Computed values

| Formula | Space group | System | Theory | V/N [Å^3/atom] | lab value |
|---|---|---|---|---|---|
| monoclinic ZnAl2SnN4 | Pm, monoclinic | Pm ordered phase, 62% dissimilar pairs | GGA-PBEsol | 11.9 | - |
| cubic NdCuO3 | Pm-3m, cubic | - | GGA-PBEsol | 10.7 | - |
| cubic Cu6InO8 | Fm-3m, cubic | - | GGA-PBEsol | 12.7 | - |
| HfTi4N5 | I4/mmm | - | r²SCAN | 10.0 | - |
| monoclinic NiPtAu2Ag4 | Pm, monoclinic | under biaxial strain of +1.5% in the (001) plane | GGA-PBEsol | 15.9 | - |
| W2GaC | R3m | - | DFT-LDA | 12.7 | - |
| tetragonal BeCdGe2As4 | I-42m, tetragonal | - | r²SCAN0 | 21.8 | - |
| tetragonal W2CoPtNi2 | P4mm, tetragonal | - | GGA-PBEsol | 12.9 | - |
| Pt5Pd | P4/mmm | - | EAM (force field) | 15.0 | - |
| monoclinic C4H8CuN2O4 | P21/c, monoclinic | - | r²SCAN+D3(BJ) | 8.1 | volume 8.43 Å³/atom (298 K, diffraction) |
| rhombohedral Sb8Se9 | R-3m, rhombohedral | under biaxial strain of -1% in the (0001) plane | rev-vdW-DF2 | 27.3 | - |
| Zr2WAu | P4/mmm | - | GGA-PBEsol | 18.8 | - |
| rhombohedral Ga6AlP6As | R3m, rhombohedral | at p = 3 GPa | GGA-PBEsol | 19.8 | - |
| A15 Cr3Ge | - | under biaxial strain of -1.5% in the (111) plane | GGA-PBEsol | 11.4 | - |
| TiRuSi | Pnma | -4.5% biaxial strain in the (001) plane | r²SCAN | 13.9 | unstrained TiRuSi (Ima2): volume 14.16 Å³/atom (diffraction) |
| cubic CsNa2Bi | Fm-3m, cubic | - | GGA-PBEsol | 33.5 | - |